FeAl [Pm-3m], +1.5% shear strain between [001] and [110] / HSE06 (remark: doubtful: the cells may be in different spin or electronic states, so their differences needn't come from the stated change) / density of states within about 0.2 eV of the Fermi energy: 0.160 states/eV per atom / spin polarization P close to the Fermi level: -21.82 % / largest local magnetic moment (spin contribution): 1.026 Bohr magnetons [experimental value: unstrained FeAl (Pm-3m): ordered moment 0 μB (for Fe)]
La$_{2}$Pd$_{4}$GeSb$_{3}$ [P$\bar{4}$m2] / HSE06 (remark: doubtful) / density of states within about 0.2 eV of the Fermi energy: 0.308 states/eV per atom
In$_{2}$BSbAs$_{2}$ [Imm2], uniaxial strain ∥ [100]: +0.5% / HSE06 / density of states within about 0.2 eV of the Fermi energy: 0.044 states/eV per atom
Ti$_{5}$WZn$_{2}$ [I4/mmm] / LDA / density of states within about 0.2 eV of the Fermi energy: 1.325 states/eV per atom